Computed values

* Ca₂Mn₃O₈ (space group C2/m): r2SCAN+U+rVV10 (remark: the magnetic order is undecided) maximum atomic magnetic moment μ_max 2.63 Bohr magnetons, μ0M 0.71 T, energy by which FM order is favored over the best competing order 0.0 meV per magnetic atom [observed: ordered moment = 2.5 μB (for Mn, 4 K, neutron powder diffraction)]
* Ca2NCl (space group R-3m): r2SCAN+rVV10 volume 18.7 A^3/atom
* TaNbW (space group Fmm2), Ti at infinite dilution: r²SCAN ΔH_sol(Ti) 0.03 eV, solution energy of Ti at the solubility limit 0.03 eV, change in supercell volume due to one Ti atom 1.5 Å3
* CaAg6Si2 (space group P4/mmm): PBEsol E_form -0.18 eV/atom
* NiTe (space group P4/nmm): r2SCAN+rVV10 net magnetization 0.00 μB per atom
* VNiB (space group Pnma), (112)-oriented surface, spin polarization neglected: r²SCAN work function Φ 4.78 eV
* BaSrHfZrO6 (space group F-43m): r²SCAN net magnetization 0.00 μB per atom
* BaTiGeSi₂O₉ (space group Ama2): r²SCAN theoretical density 3.93 g/cm^3, energy relative to competing phases 8 meV per atom, cohesive energy 6.18 eV/atom